{"compound": "BaPbHf₂O₆", "space_group": "No. 25", "method": "r2SCAN", "remark": "doubtful", "harmonic average of the effective mass of holes over crystal directions [m0]": 1.553}
{"compound": "CuCoPtNi", "space_group": "No. 47", "system": "-0.75% (100) biaxial strain", "method": "EAM (force field)", "cell volume per atom [Å³ per atom]": 11.7}
{"compound": "CuInSn2O6", "space_group": "Pmm2", "system": "-2.4% uniaxial strain along [001]", "method": "PBEsol", "computed band gap Eg [eV]": 0.00}
{"compound": "Mn2AsPS6", "system": "sheet, +1.5% biaxial strain in its plane", "method": "PBEsol", "remark": "doubtful", "electron affinity (EA) [eV]": 4.73}
{"compound": "HfZr₂TiO₈", "space_group": "No. 21", "method": "mBJ", "electron band mass [m0]": 1.27}
{"compound": "beta′-CuZn", "method": "PBE", "density of states within about 0.2 eV of the Fermi energy [states/eV per atom]": 0.240, "mean Fermi velocity ⟨vF⟩ [10⁵ m/s]": 13.81}
{"compound": "HfTaTiSi₆", "space_group": "No. 3", "method": "MACE-MPA-0 (machine-learned potential)", "isotropic shear modulus μ (Hill approximation) [GPa]": 118.8, "modulus of elasticity (Hill average) [GPa]": 296.0, "ν_VRH": 0.245, "aggregate compressional wave velocity VP [km s⁻¹]": 7.020, "vt (polycrystal) [km s⁻¹]": 4.078, "Debye characteristic temperature from elastic data [K]": 547.8}
{"compound": "Ir₂Co₃", "space_group": "No. 71", "system": "-1.5% (001) biaxial strain", "method": "PBE", "d_max from Co to its first coordination shell [Å]": 2.805, "strain perpendicular to the (001) plane [%]": 1.220}
{"compound": "Na₃Cr₆Ag₂O₁₂", "space_group": "No. 2", "method": "r2SCAN", "largest atomic spin magnetic moment [μ_B]": 2.860}
{"compound": "Pb₂SbAuTe₅", "space_group": "No. 156", "method": "SevenNet-l3i5 (machine-learned potential)", "remark": "without LO-TO splitting", "highest-frequency Γ mode without LO–TO splitting [cm⁻¹]": 150}
{"compound": "GeSi₂O₆", "space_group": "No. 21", "system": "uniaxial strain ∥ [100]: +2%, transverse dimensions constant", "method": "optB88-vdW", "strain energy [meV atom⁻¹]": 3.254, "uniaxial stress (tension positive) [GPa]": 3.635}
{"compound": "LaSb5O12", "space_group": "R-3m", "system": "+1.2% biaxial strain in the (0001) plane", "experimental value": "unstrained LaSb5O12 (R-3m): volume 13.96 Å³/atom (293 K, diffraction)", "method": "revPBE", "cell volume per atom [Å³ per atom]": 15.8}